DFT results

HfSTe (P3m1, No. 156), -1% axial strain in the [11-20] direction by PBE+D3(BJ) -> computed energy band gap 0.00 eV
Ta2Se5 (Cmmm, No. 65) by PBE -> enthalpy of formation -0.39 eV per atom
Zr2CaPbO6 (P4/mmm, No. 123) by HSE06 -> computed energy band gap 4.11 eV
L12 FeNi3 (Pm-3m, No. 221) by PW91 -> DOS within ~0.2 eV of E_F 0.758 states/eV per atom, Fermi velocity averaged over the Fermi surface 2.927 10⁵ m/s, near-E_F spin polarization -58.95 %, maximum local spin moment 2.914 μB; vs observed: ordered moment = 3 μB (for Fe, ordered alloy, approximate value, neutron scattering)
PtVS4 (P2/m, No. 10), 1 GPa by PBE+D3(BJ) -> volume per atom 17.0 Å³/atom
Co2Fe (P-3m1, No. 164) by PBE -> magnetic moment 1.91 μ_B/atom
RbBF4 (P4/mbm, No. 127) by PBE -> volume per atom 12.8 Å³/atom; vs observed: RbBF4 (Pnma): volume = 15.61 Å³/atom (diffraction)
rock-salt YbSe (Fm-3m), +3% biaxial strain in the (001) plane, other dimensions held by PBEsol (remark: doubtful; 4f levels left out) -> computed energy band gap 1.79 eV; vs observed: unstrained YbSe (Fm-3m): band gap = 1.35 eV (lower end of a quoted experimental range)
A15 GaMo3, -1.5% axial strain in the [001] direction by PET-OMat-S (machine-learned potential) -> ΔE vs. the undeformed cell 3.977 meV per atom, uniaxial stress (tension positive) -5.671 GPa
GaAl (Pnma, No. 62) by PET-OMAD-S (machine-learned potential) -> volume per atom 17.7 Å³/atom
InS, 2D form, in-plane strain: +0.8%, biaxial by revTPSS -> electron affinity χ 4.48 eV
Ga2InP2As (Imm2, No. 44) by LDA -> computed direct band gap 0.710 eV